Computed values

TASK predicts that La4Sr3O9 [R3] has a calculated band gap of 5.42 eV.
Measurements on Rb2PtCl6 (Fm-3m) find a volume of 26.82 Å³/atom (diffraction). SOGGA11 gives vacancy-ordered double perovskite Rb2PtCl6 [Fm-3m] a volume of 37.0 Å³ per atom.
r²SCAN+D3(BJ)-ATM gives NbTa5Zr2O12 [P1] a mean electronic relative permittivity of 6.233 and a long-wavelength refractive index (mean over directions) of 2.497.
AK13 gives Ca2ScNbO6 [Fm-3m] a mean electronic relative permittivity of 4.452, a long-wavelength refractive index (mean over directions) of 2.110 and a birefringence (extraordinary less ordinary index) of 0.000.
r²SCANh gives SiSn [P63mc] a calculated band gap of 1.13 eV.
r2SCAN gives LaCsO2 [R3m] a mean electron effective mass of 0.56 electron masses.
rSCAN predicts that TlMgLiO3 [Imm2] has a calculated smallest direct gap of 1.826 eV.
HSE06 predicts that Ni3RuLu2 [R-3m] has a bulk modulus of 145 GPa.
r2SCAN predicts that NiCoMn2Y2Ge4 [C222] has a formation energy of -0.62 eV per atom.
optB88-vdW gives RhAl3 [Pm-3n] a volume of 15.1 Å³ per atom.
PBEsol predicts that VZr3Hf2N6 [P-62m] has a lowest optical phonon at the zone centre (negative if imaginary) of 158.7 cm⁻¹.
LDA predicts that AlAgSiTeSe3 [P1] has a mean electron effective mass of 0.59 electron masses.
PBEsol gives In2Pd4La [I4/mmm] (remark: without LO-TO splitting) a highest zone-center phonon frequency of 228 cm⁻¹.
OFR2 predicts that Y4Te3S4 [C2/m] has a mean electron effective mass of 0.40 electron masses.
PET-OMat-S (machine-learned potential) predicts that Cu2PdNi5 [I4/mmm] has a shear modulus (Hill average) of 73.42 GPa, a Young's modulus (Hill average) of 194.0 GPa, an elastic constant C11 of 309.0 GPa, an elastic constant C12 of 83.40 GPa, an elastic constant C13 of 152.2 GPa and an elastic constant C33 of 237.1 GPa.
Experiment gives GaP (F-43m) a shear modulus of 55.3 GPa (isotropic average of measured elastic constants), a Young's modulus of 142 GPa, a Poisson's ratio of 0.244 (isotropic average of measured elastic constants), a longitudinal speed of sound of 6.32 km/s (298 K) and a transverse speed of sound of 3.75 km/s. r2SCAN predicts that gallium monophosphide (GaP) [Cmc2_1] has a shear modulus (Hill average) of 58.23 GPa, a Young's modulus (Hill average) of 143.2 GPa, a highest zone-centre vibration of the computed cell of 375.6 cm⁻¹, a Poisson's ratio (Hill average) of 0.229, a longitudinal speed of sound in a polycrystal of 6.332 km/s and a transverse speed of sound in a polycrystal of 3.753 km/s.
PBEsol gives Al3GaInP5 [R3m] a lowest optical phonon at the zone centre (negative if imaginary) of 50.25 cm⁻¹.
MS-B86bl predicts that SnPtPd2 [P4/mmm] (-1.5% (001) biaxial strain) has a calculated band gap of 0.00 eV.
PET-OMAD-S (machine-learned potential) gives Al2In3P4Sb [R3m] (+4.5% (0001) biaxial strain) (remark: without LO-TO splitting) a highest zone-center phonon frequency of 421 cm⁻¹.
PBEsol gives Lu2MgGeO6 [R3] a bulk modulus of 136 GPa.
HSE06 predicts that CuMg [Cmcm] (in the MgZn lattice) has a calculated band gap of 0.00 eV.
HSE03 predicts that TaLuSe4 [P2/c] has a lowest optical phonon at the zone centre (negative if imaginary) of 50.03 cm⁻¹.
SevenNet-0 (machine-learned potential) gives Cu2SrSiS4 [I-42m] (remark: without LO-TO splitting) a highest zone-center phonon frequency of 466 cm⁻¹.
PBEsol gives In3Ti [I4/mmm] an elastic constant C13 of 47.22 GPa, an elastic constant C33 of 143.9 GPa, an elastic constant C44 of 45.57 GPa, a Poisson's ratio (Hill average) of 0.264, a longitudinal speed of sound in a polycrystal of 4.312 km/s and a transverse speed of sound in a polycrystal of 2.443 km/s.
HSE06 predicts that calcium thioaluminate (CaAl2S4) [P-42m] has a formation energy of -1.47 eV per atom.
HSE12s gives Y2TiInN [P4/mmm] a net magnetic moment of 0.40 μB per atom.
HSE06 predicts that KPSSe2 [Immm] has a density of 2.822 g/cm³, a mean distance to the nearest neighbour of 2.423 Å, a lattice constant a of 7.302 Å, a lattice constant b of 8.853 Å, a lattice constant c of 9.470 Å and a mean distance from the K site to its 10 nearest neighbours of 3.720 Å.
PBEsol gives Zn2HfSi [P4/mmm] a volume of 15.2 Å³ per atom.
PBEsol gives AgPdSc2 [P4/mmm] a volume of 18.4 Å³ per atom.
r2SCAN predicts that CoIrTiGe [I-4m2] (uniaxial [001] strain of +2%) has a volume of 13.4 Å³ per atom.
HSE06 predicts that Cu5Au [P-62m] (in the AuZn5 lattice) has a density of states within about 0.2 eV of the Fermi level of 0.257 states/eV per atom.
mTASK gives Bi4SSeTe4 [Cm] a hole mass (harmonic mean over directions) of 0.298 m_e.